DFT results

Compound, Symmetry, Case, Method, Remark, Highest-frequency Γ mode without LO–TO splitting [cm-1], measured
FePd₂PtNi₄, Pmmm, -, PBEsol, without LO-TO splitting, 273, -
Ir₆NiRu, Cmmm, -, MACE-MPA-0 (machine-learned potential), without LO-TO splitting, 196, -
SrAu₄As₄, I4/m, -, PBEsol, without LO-TO splitting, 215, -
Al₃N₂As, I4̄m2, +0.75% biaxial strain in the (001) plane, PET-OMAD-S (machine-learned potential), without LO-TO splitting, 598, -
LaPt3Ge, P4mm, -, r2SCAN, without LO-TO splitting, 279, -
In₂PAs, P4̄m2, -, optB88-vdW, without LO-TO splitting, 301, -
ScCr2B6, P6/mmm, -, HSE06, without LO-TO splitting, 920, -
rubidium chloride, Fm3̄m, on the lattice of KCl, PBEsol, without LO-TO splitting, 156, "RbCl (Fm-3m): highest zone-centre phonon 118 cm⁻¹ (film, far-infrared transmission)"
Li2CdSn, F-43m, -, r2SCAN, without LO-TO splitting, 288, -
InSiGe₂C₃N, Pm, -, HISS+SOC, without LO-TO splitting, 840, -
Zn₄STe₃, P3m1, -, PBEsol, without LO-TO splitting, 306, -
Fe₅Cd, Cmmm, -, PBEsol, without LO-TO splitting, 327, -
BeHg₃S₄, P4̄3m, -, PBEsol, without LO-TO splitting, 480, -
Pb₂Cu₂Cr₂TeS₅, Pm, -, PBEsol, without LO-TO splitting, 299, -
ScZrFeGe₂, C2/m, -, PBEsol, without LO-TO splitting, 340, -
Sc₃Rh₂Pt, P4/mmm, -, HSE06, without LO-TO splitting, 295, -